Computed values

formula	symmetry	method	remark	result	measured
zincblende HgSe	-	PBE	doubtful	G_Hill 12.71 GPa; E_VRH 34.72 GPa; elastic modulus C11 51.70 GPa; elastic modulus C12 38.77 GPa; elastic modulus C44 19.93 GPa; Hill-averaged Poisson ratio 0.366	shear modulus = 14.8 GPa (isotropic average of measured elastic constants), C11 = 62.2 GPa (ultrasonic wave velocities), C12 = 51 GPa (single crystal), C44 = 22.7 GPa (ultrasonic wave velocities), Poisson's ratio = 0.361 (isotropic average of measured elastic constants)
rocksalt GaAs	No. 225	PET-OMAD-S (machine-learned potential)	-	G_Hill 24.22 GPa; E_VRH 65.69 GPa; elastic modulus C11 166.8 GPa; elastic modulus C12 30.67 GPa; elastic modulus C44 10.02 GPa	GaAs (F-43m): shear modulus = 46.6 GPa, Young's modulus = 117 GPa
HfSnS2Se2	Pm	PET-OMAD-S+D3(BJ) (machine-learned potential)	-	G_Hill 24.75 GPa; E_VRH 62.24 GPa; Hill-averaged Poisson ratio 0.257	-
ordered Hf₀.₅Zr₀.₅N	No. 123	PET-MAD-S 1.6 (machine-learned potential)	-	G_Hill 129.2 GPa; E_VRH 323.8 GPa; elastic modulus C11 378.4 GPa; elastic modulus C12 198.8 GPa; elastic modulus C13 76.29 GPa; elastic modulus C33 506.6 GPa	-
Y₃CdGaS₇	No. 173	PET-MAD-S 1.6 (machine-learned potential)	-	G_Hill 33.91 GPa; E_VRH 84.80 GPa; elastic modulus C11 96.46 GPa; elastic modulus C12 29.77 GPa; elastic modulus C13 39.32 GPa; elastic modulus C33 100.8 GPa	-
SnSiGe2	P-4m2	LDA	-	G_Hill 47.44 GPa; E_VRH 115.8 GPa; energy of mixing ΔE_mix (reference states: SiGe and SnGe, both in space group F-43m) 39.44 meV per atom	-
LuScGe₂O₇	No. 5	MACE-MPA-0 (machine-learned potential)	-	G_Hill 51.26 GPa; E_VRH 137.1 GPa; maximum phonon frequency at Γ (simulation cell) 876.4 cm-1	-
WCu₅	No. 182	PET-OMat-S (machine-learned potential)	-	G_Hill 46.22 GPa; E_VRH 126.8 GPa; elastic modulus C11 254.0 GPa; elastic modulus C12 140.5 GPa; elastic modulus C13 108.7 GPa; elastic modulus C33 252.8 GPa	-